Zn4Cd2S3Te3 (space group Cm, monoclinic) | PBE | calculated max. energy gap near E_F 0.474 eV | calculated occupied-unoccupied gap 0.474 eV
HgSb2O6 (space group P-31m, trigonal), phosphorus substitutional on antimony (P_Sb), 1 of 6 replaced | HSE06@PBE | calculated max. energy gap near E_F 2.175 eV | calculated occupied-unoccupied gap 2.175 eV
AlGa5N6 (space group Cm, monoclinic), silicon substitutional on gallium (Si_Ga) (site 2 of 5), 1 of 20 replaced | r2SCAN | calculated max. energy gap near E_F 2.739 eV | calculated occupied-unoccupied gap 0.000 eV
Pt3PO4F3 (space group R3, rhombohedral), nitrogen substitutional on oxygen (N_O) (4-fold site), 12.5% N doping | RPBE | calculated max. energy gap near E_F 0.651 eV | calculated occupied-unoccupied gap 0.000 eV
ordered In0.5Al0.5Sb (space group P-4m2, tetragonal), tin substitutional on antimony (Sn_Sb), 1 of 16 replaced | PBEsol | calculated max. energy gap near E_F 0.394 eV | calculated occupied-unoccupied gap 0.000 eV
AlGaInP3 (space group Cm, monoclinic), neutral indium on the phosphorus site (In_P) (next to 2 Al, 1 Ga and 1 In), biaxially strained by +1.6% in the (100) plane (ordered-cell indices), supercell of 36 atoms | HSE06 (remark: doubtful) | calculated max. energy gap near E_F 0.614 eV | M_tot per cell 1.999 μ_B
tungsten disulfide, atomically thin sheet | PBE | calculated max. energy gap near E_F 1.809 eV | calculated occupied-unoccupied gap 1.809 eV
calcium fluoride (space group Fm-3m, cubic), silver substitutional on calcium (Ag_Ca), 1 of 8 replaced | HSE06@PBE | calculated max. energy gap near E_F 4.923 eV | calculated occupied-unoccupied gap 2.537 eV | M_tot per cell 1 μ_B | maximum atom-resolved spin moment 0.570 μ_B; vs expt.: undoped CaF2 (Fm-3m): band gap 12.0 eV (approximate value)
monoclinic hafnia | PBEsol0 | calculated max. energy gap near E_F 6.279 eV | calculated occupied-unoccupied gap 6.279 eV; vs expt.: band gap 6.0 eV (monoclinic, approximate)
Hf2GeSiO8 (space group I-4, tetragonal), neutral hafnium vacancy (V_Hf) (site 2 of 2), cell size N_atoms = 24 | PW91 | calculated max. energy gap near E_F 3.449 eV | calculated occupied-unoccupied gap 0.000 eV
BiSb3Te6 (space group Cm, monoclinic), neutral tellurium vacancy (V_Te) (site 6 of 6), cell size N_atoms = 30 | HSE03 | calculated max. energy gap near E_F 0.419 eV | calculated occupied-unoccupied gap 0.419 eV; vs expt.: undoped BiSb3Te6 (alloy, R-3m): band gap 0.17 eV (FTIR absorption edge)
ordered Mg0.5Zn0.5O (space group R-3m, rhombohedral) | HSE06@PBE | calculated max. energy gap near E_F 3.843 eV | calculated occupied-unoccupied gap 3.843 eV; vs expt.: Mg0.5Zn0.5O (alloy): band gap 4.5 eV (film)
ordered Ge0.5Si2.5N4 (space group Pm, monoclinic) | LDA | calculated max. energy gap near E_F 3.913 eV | calculated occupied-unoccupied gap 3.913 eV
ordered Ga0.2Al0.8P (space group I-4, tetragonal), neutral phosphorus vacancy (V_P) (next to 4 Al), cell size N_atoms = 30 | PBE0 (remark: doubtful: the moment doesn't fit the electron count, so bands are partly filled on this k-mesh) | calculated max. energy gap near E_F 1.234 eV | calculated occupied-unoccupied gap 0.000 eV | M_tot per cell 0.750 μ_B | maximum atom-resolved spin moment 0.032 μ_B
Al2Mg3O6 (space group R3m, rhombohedral), neutral magnesium vacancy (V_Mg) (site 2 of 3), cell size N_atoms = 44 | HSE06 | calculated max. energy gap near E_F 3.153 eV | calculated occupied-unoccupied gap 0.967 eV | M_tot per cell 2 μ_B | maximum atom-resolved spin moment 0.539 μ_B
chromium trioxide (space group Ama2, orthorhombic), neutral oxygen vacancy (V_O) (site 1 of 3), cell size N_atoms = 32 | rVV10 | calculated max. energy gap near E_F 1.086 eV | calculated occupied-unoccupied gap 0.126 eV; vs expt.: undoped CrO3 (Ama2): band gap 2.0 eV